K₂Pb₂PSb (11-20) (space group P3m1), 8.9 Å film by DFT (PBE) => mean distance to the nearest neighbour 2.979 Å, distance between the film's outermost nuclei 8.068 Å, shortest distance between two atoms 2.669 Å
PtTe (space group R-3m), Teᵢ× defect, 28-atom cell by DFT (PBEsol) => largest shift of a host atom 2.200 Å
Na6ZnGe2 (space group C2/m), (010) surface, 10.4 Å film by r2SCAN meta-GGA (remark: doubtful) => work function 3.1 eV
LaTaO₄ (010) (space group Cmc2₁), 22.0 Å film by DFT (PBEsol) => theoretical band gap 3.3 eV
Ti₂Ga (space group P6₃/mmc) by vdW-DF-C09 (remark: doubtful: it includes the strain energy of another functional's geometry) => formation energy -0.4 eV per atom [experiment: formation enthalpy -117 kJ/mol (powder, 298 K, direct synthesis calorimetry)]
ThRhAl (space group P-62m) by r2SCAN+SOC (remark: doubtful: it includes the strain energy of another functional's geometry) => formation energy -1.0 eV per atom
In2GaAl2Sb5 (space group R3m) by PET-MAD-S 1.6 (machine-learned potential) => bulk modulus 47 GPa
TaNb₂C₃ (space group Immm) by DFT (PBEsol) => density of states within about 0.4 eV of the Fermi level 0.340 states/eV per atom, Drude plasma energy (mean over directions) 7.262 eV, resistivity times mean free path, ρλ (mean over directions) 7.869 10⁻¹⁶ Ω m², energy of mixing from TaC and NbC in the Fm-3m structure -4.003 meV/atom
Pd₃PtGeSi₃ (space group Pm) by r2SCAN meta-GGA (remark: doubtful: it includes the strain energy of another functional's geometry) => formation energy -0.5 eV per atom
TiS₃ (space group P2₁/m) by HSEsol => theoretical band gap 1.0 eV [experiment: band gap 1.07 eV (optical absorption)]
Cu₃Mg₃P₄ (space group P-43m) by DFT-LDA => density of states within about 0.4 eV of the Fermi level 0.446 states/eV per atom
Ta₂NbN₃ (space group P-62c) by PET-OMat-S (machine-learned potential) => bulk modulus 303 GPa
TaWCN (space group Pmm2), Vac_N× defect, 32-atom cell, from the pure elements by SevenNet-l3i5 (machine-learned potential) => formation energy 2.1 eV
LiBeIrCu (space group F-43m), Ag_Cu defect, 1 in 8 by r2SCAN meta-GGA => lattice constant a 5.581 Å, mean distance from the doped site to its 8 nearest neighbours 2.459 Å, change in volume per atom 1.651 %
B₂O₃ (space group R-3c), freestanding sheet, 3 layers by DFT-LDA => ionization potential 7.4 eV
MgSiAs₂, (11-20) slab, about 10 Å thick (on the ordered crystal's own axes), with Sb for the outermost As by HSE06 hybrid DFT => theoretical band gap 0.8 eV
ordered Si₀.₅Ge₂.₅N₄ (space group Pm), Si_Ge× defect (site 1 of 5), 28-atom cell by DFT (PBEsol) => mean outward shift of the defect site's first shell of neighbours -0.080 Å, largest shift of a host atom 0.087 Å
LaYH6O6 (space group P-6) by DFT-LDA (remark: doubtful: the cell and its end members may not have kept one structure) => energy of mixing from YH3O3 and LaH3O3 in the P63/m structure 12.73 meV/atom
CdPb3Sn2S6 (space group Pm) by DFT (PBE) (remark: doubtful: the gap is so narrow that the bands may be inverted) => hole mass (harmonic mean over directions) 0.126 m_e
Al₅InAs₆ (space group Cm) by DFT (PBEsol) => mean distance from As to its 4 nearest neighbours 2.489 Å
CsFe₂As₂ (101) (space group I4/mmm), 7.2 Å film by r2SCAN meta-GGA (remark: doubtful: it includes the strain energy of another functional's geometry) => surface energy 0.6 J/m²
La₅YO₉ (space group P3m1), Vac_O× defect (site 2 of 9), 45-atom cell by DFT (PBE) => mean outward shift of the defect site's first shell of neighbours 0.053 Å, largest shift of a host atom 0.092 Å
BaInBO3F2 (space group P-62c), neutral In vacancy, 48-atom cell by DFT (PBEsol) => net spin moment of the cell 2.997 μB, largest spin moment on one atom 0.379 μB
KAgIn₂Se₄ (space group I-4) by PW91 => formation energy -0.6 eV per atom